{"compound": "Co3(AsO4)2", "space_group": "R-3m", "method": "r²SCAN+rVV10", "mean atomic volume [Å³/atom]": 10.6}
{"compound": "Hf2Ta2O9", "space_group": "P-1", "method": "r²SCAN", "mean atomic volume [Å³/atom]": 11.6}
{"compound": "SbTeTh", "space_group": "P4/nmm", "method": "r²SCAN", "mean atomic volume [Å³/atom]": 30.3}
{"compound": "Ca2UMoO6", "space_group": "P21/c", "method": "r²SCAN+U", "mean atomic volume [Å³/atom]": 13.4}
{"compound": "CaKSb", "space_group": "P4/nmm", "method": "PBE", "mean atomic volume [Å³/atom]": 39.6}
{"compound": "H₇NSi", "space_group": "R3m", "method": "r²SCAN+rVV10", "mean atomic volume [Å³/atom]": 10.1}
{"compound": "NaVF3", "space_group": "P6322", "method": "r²SCAN+U", "mean atomic volume [Å³/atom]": 13.7}
{"compound": "AgCd2GaS4", "space_group": "I-4", "method": "HSEsol", "mean atomic volume [Å³/atom]": 22.7, "measured": "AgCd2GaS4 (Pmn21): volume = 23.30 Å³/atom (293 K, diffraction)"}
{"compound": "Be₁₁CP₆", "space_group": "R3", "method": "r²SCAN", "mean atomic volume [Å³/atom]": 11.9}
{"compound": "Au₃Co₃Ga₄Zn₂", "space_group": "P4/mmm", "method": "r²SCAN", "mean atomic volume [Å³/atom]": 13.8}
{"compound": "CoLi₂Mn₃O₈", "space_group": "R3̄m", "method": "r²SCAN+U", "mean atomic volume [Å³/atom]": 9.9}
{"compound": "Ag₂BiSe₂", "space_group": "P3̄m1", "method": "r²SCAN", "mean atomic volume [Å³/atom]": 24.5}
{"compound": "Ag₂Cl₂CsI", "space_group": "P2₁/m", "method": "r²SCAN+rVV10", "mean atomic volume [Å³/atom]": 31.1}
{"compound": "EuLiP", "space_group": "P6₃/mmc", "method": "r²SCAN+rVV10", "mean atomic volume [Å³/atom]": 20.3}
{"compound": "Nb4B3C", "space_group": "Cmcm", "method": "PBE", "mean atomic volume [Å³/atom]": 11.5}
{"compound": "BaPb₂Pd₃", "space_group": "P6/mmm", "method": "r²SCAN", "mean atomic volume [Å³/atom]": 24.1}
{"compound": "CuFeK₂Sb₂", "space_group": "P4̄m2", "method": "r²SCAN", "mean atomic volume [Å³/atom]": 27.3}
{"compound": "CaZrN2", "space_group": "I41/amd", "method": "PBE", "mean atomic volume [Å³/atom]": 13.3}
{"compound": "BaFe₂GdO₅", "space_group": "Pmma", "method": "r²SCAN+U", "mean atomic volume [Å³/atom]": 13.2, "measured": "volume = 13.10 Å³/atom (diffraction)"}
{"compound": "Cr₅KSe₂Te₆", "space_group": "C2/m", "method": "r²SCAN", "mean atomic volume [Å³/atom]": 26.1}
{"compound": "NaBiO2", "space_group": "Fdd2", "method": "r²SCAN+rVV10", "mean atomic volume [Å³/atom]": 15.0, "measured": "NaBiO2 (C2/c): volume = 15.60 Å³/atom (diffraction)"}
{"compound": "elpasolite F₆K₂NaSc", "space_group": "Fm3̄m", "method": "HSE06", "mean atomic volume [Å³/atom]": 15.4, "measured": "volume = 15.20 Å³/atom (diffraction)"}
{"compound": "Co₂O₄Si", "space_group": "I4̄2d", "method": "r²SCAN+U", "mean atomic volume [Å³/atom]": 11.5, "measured": "Co2O4Si (Pnma): volume = 10.51 Å³/atom (55 K, diffraction)"}
{"compound": "MnNiS₂", "space_group": "R3m", "method": "r²SCAN+rVV10", "mean atomic volume [Å³/atom]": 18.3}